{"compound": "V3MnGa2C2", "space_group": "P-3m1", "system": "ordered P-3m1 structure with 17% unlike-atom pairs", "method": "optPBE-vdW", "electronic density of states near the Fermi level (within about 0.4 eV) [states/eV per atom]": 0.610, "spin polarisation of the electronic states near the Fermi level [%]": 3.79, "largest local spin magnetic moment μ_spin [Bohr magnetons]": 2.338}
{"compound": "GaS", "space_group": "R-3m", "system": "+2.4% uniaxial deformation along [11-20], cell otherwise fixed", "method": "B3PW91", "calculated bandgap [eV]": 2.67, "measured": "GaS (3-layer polytype, R-3m): band gap 2.55 eV (film, room-temperature photoluminescence)"}
{"compound": "C6H6Br2As2O", "space_group": "P-1", "method": "HSE06+D3(BJ)", "volume per atom [Å3/atom]": 14.8}
{"compound": "Al3PtCu4", "space_group": "P2/m", "method": "MACE-MPA-0 (machine-learned potential)", "remark": "doubtful: it relaxed to a cell whose proportions differ from the given one's by over 8%", "Voigt–Reuss–Hill shear modulus [GPa]": 47.09, "isotropic Young's modulus in the Voigt–Reuss–Hill (VRH) scheme [GPa]": 126.5, "Poisson's ratio from the Hill-averaged bulk and shear moduli": 0.344, "polycrystalline longitudinal sound velocity [km s⁻¹]": 4.913, "polycrystalline shear wave velocity [km s⁻¹]": 2.399, "Debye characteristic temperature from elastic data [K]": 337.4}
{"compound": "CaC4O4", "space_group": "I41/amd", "method": "PBEsol+D3(BJ)", "calculated E_g^dir [eV]": 3.970}
{"compound": "Al2W2O7", "space_group": "C2/m", "system": "P = 10 GPa", "method": "OFR2", "electronic density of states near the Fermi level (within about 0.4 eV) [states/eV per atom]": 0.083}
{"compound": "MgHg2Zn3Te6", "space_group": "P3m1", "method": "mTASK", "directionally averaged hole effective mass (harmonic mean) [m_0]": 0.278}
{"compound": "Cs2NiBrCl5", "space_group": "I4mm", "system": "under biaxial strain of +1.2% in the (001) plane", "method": "sX-LDA", "m_e* [m_0]": 1.09}
{"compound": "Sn2ZrS4Te2", "space_group": "P-3m1", "system": "P = 4 GPa", "method": "HSE06 hybrid DFT", "calculated bandgap [eV]": 0.00}
{"compound": "FeAg8", "space_group": "I4/mmm", "method": "SevenNet-0 (machine-learned potential)", "Voigt–Reuss–Hill shear modulus [GPa]": 15.32, "isotropic Young's modulus in the Voigt–Reuss–Hill (VRH) scheme [GPa]": 43.60, "elastic constant C11 [GPa]": 122.4, "elastic constant C12 [GPa]": 77.47, "elastic constant C13 [GPa]": 88.15, "elastic constant C33 [GPa]": 99.30}
{"compound": "NaBiS2", "space_group": "P4/mmm", "method": "B3LYP", "remark": "doubtful: it includes the strain energy of another functional's geometry", "energy per atom referenced to the I41/amd atomic arrangement [meV/atom]": 96.39}
{"compound": "Ti3S4Te2", "space_group": "P-3m1", "system": "under biaxial strain of -2.25% in the (0001) plane", "method": "sX-LDA", "calculated bandgap [eV]": 0.00}
{"compound": "Cu4Al3", "space_group": "R3", "method": "PET-MAD-S 1.6 (machine-learned potential)", "lowest ω_opt(Γ) (< 0 if imaginary) [cm-1]": 94.00}
{"compound": "BaSrScSbO6", "space_group": "R3", "method": "DD-r2SCANH", "calculated bandgap [eV]": 6.56}
{"compound": "ordered AlZrTe0.5Se0.5", "space_group": "P4mm", "system": "under biaxial strain of -1% in the (110) plane", "method": "r2SCAN meta-GGA", "electronic density of states near the Fermi level (within about 0.2 eV) [states/eV per atom]": 0.649, "total energy per atom referenced to zero strain [meV/atom]": 0.717, "mean in-plane stress σ_∥ (positive = tensile) [GPa]": 0.077}
{"compound": "Fe7InCN", "space_group": "F-43m", "method": "HISS", "remark": "doubtful: the cells may be in different spin or electronic states, so their differences needn't come from the stated change", "net magnetic moment μ [Bohr magnetons per atom]": 1.78}
{"compound": "In2AlGaSe4", "space_group": "P1", "method": "AM05", "remark": "doubtful: it includes the strain energy of another functional's geometry", "heat of formation [eV/atom]": -0.54}
{"compound": "PN2Br5", "space_group": "P1", "method": "SCAN+rVV10", "m_e* [m_0]": 1.48}
{"compound": "In2Al10AsP7Sb4", "space_group": "Cm", "system": "on the lattice of Ga2Al10AsP7Sb4", "method": "DFT-LDA", "remark": "doubtful: the gap is so narrow that the bands may be crossed or inverted", "calculated bandgap [eV]": 0.08}
{"compound": "ScMnAsO", "space_group": "P4/nmm", "system": "moments alternating up-down-up-down", "method": "DFT-LDA", "remark": "doubtful: it includes the strain energy of another functional's geometry", "ΔE vs. the calculation with initially parallel spins [meV per Mn atom]": 186.0}
{"compound": "C12H12Br2Cl2CuN2", "space_group": "P-1", "system": "under biaxial strain of +1.5% in the (001) plane", "method": "r2SCAN+D3(BJ)", "largest local spin magnetic moment μ_spin [Bohr magnetons]": 0.543}
{"compound": "KHSe", "space_group": "P21/m", "system": "using the RbHSe cell parameters", "method": "DFT (PBEsol)", "K-site bond length averaged over the 10 nearest neighbours [angstrom]": 3.418}
{"compound": "ordered Zr0.5Ti0.5S0.5Se1.5", "space_group": "Pm", "method": "HSE06 hybrid DFT", "calculated E_g^dir [eV]": 0.776}
{"compound": "Pb4SSe2Te", "space_group": "Cccm", "method": "DFT-LDA", "remark": "doubtful", "optical constant k at λ = 589 nm": 3.949}